First-principles data

formula	space group	system	method	remark	result	experiment
CrMn2Ni	Fm-3m	+3.6% equibiaxial strain in (001)	optPBE-vdW	doubtful	DOS within ~0.2 eV of EF 1.135 states/eV per atom; mean Fermi velocity ⟨vF⟩ 2.232 10⁵ m/s; spin polarization P close to the Fermi level -40.62 %; largest local spin magnetic moment μ_spin 2.789 μ_B; E_strain 9.128 meV per atom; average of the two in-plane principal stresses (tension taken as positive) 4.253 GPa	-
BaFe2Se4	I4/m	-	SCAN	not the ground state	DOS within ~0.2 eV of EF 0.413 states/eV per atom; spin polarization P close to the Fermi level 96.75 %; largest local spin magnetic moment μ_spin 2.828 μ_B	ordered moment 2.09 μB (for Fe, 2 K, neutron powder diffraction)
Sc3Ga	I4/mmm	-	DFT (LDA)	-	DOS within ~0.2 eV of EF 1.210 states/eV per atom; mean Fermi velocity ⟨vF⟩ 1.948 10⁵ m/s	-
Ta2W3CN4	P-6m2	lattice fixed to that of Ta2Nb3CN4	DFT (LDA)	-	DOS within ~0.2 eV of EF 0.431 states/eV per atom	-
SnTe3	P4/mmm	-	DFT-HSE06	doubtful	DOS within ~0.2 eV of EF 0.373 states/eV per atom; mean Fermi velocity ⟨vF⟩ 10.41 10⁵ m/s	-
ScCuIn	F-43m	-	optB88-vdW	-	DOS within ~0.2 eV of EF 1.211 states/eV per atom; mean Fermi velocity ⟨vF⟩ 2.646 10⁵ m/s	-
SrCuZnGa	R3m	-	HISS	-	DOS within ~0.2 eV of EF 0.489 states/eV per atom; mean Fermi velocity ⟨vF⟩ 5.635 10⁵ m/s	-
W3NbC2Si2	P3m1	-	MS0	-	DOS within ~0.2 eV of EF 0.471 states/eV per atom	-
Mn3Sn2Al	Cmmm	-	DFT-HSE06	not the ground state	DOS within ~0.2 eV of EF 0.450 states/eV per atom; spin polarization P close to the Fermi level -28.30 %; largest local spin magnetic moment μ_spin 4.483 μ_B	-
Ti6Zn2As	P-62m	-	HSE12s	-	DOS within ~0.2 eV of EF 0.600 states/eV per atom	-
IrIn2	I4/mcm	-	DFT-PBEsol	doubtful	DOS within ~0.2 eV of EF 0.533 states/eV per atom	-
LaIrSn3	I4mm	-	DFT-r2SCAN	-	DOS within ~0.2 eV of EF 0.319 states/eV per atom; polycrystalline shear modulus in the Voigt-Reuss-Hill approximation 29.14 GPa; VRH Young's modulus 78.62 GPa; second-order elastic constant C11 148.0 GPa; second-order elastic constant C12 46.51 GPa; second-order elastic constant C13 63.48 GPa	-
PtPdAl2	Fm-3m	-	DFT-HSE06	-	DOS within ~0.2 eV of EF 0.257 states/eV per atom; mean Fermi velocity ⟨vF⟩ 12.25 10⁵ m/s	-
Ag3InCu2Sn2	Amm2	-	DFT-PBEsol	-	DOS within ~0.2 eV of EF 0.247 states/eV per atom	-
CaLa2Te3	P-3m1	-	HSE03	-	DOS within ~0.2 eV of EF 0.359 states/eV per atom	-
Mn3ZnC	Pm-3m	+2.4% equibiaxial strain in (110)	MS-B86bl	-	DOS within ~0.2 eV of EF 0.426 states/eV per atom; spin polarization P close to the Fermi level -13.99 %; largest local spin magnetic moment μ_spin 3.368 μ_B; average of the two in-plane principal stresses (tension taken as positive) 5.683 GPa	unstrained Mn3ZnC (Pm-3m): ordered moment 1.3 μB (powder, for Mn, 295 K, neutron diffraction)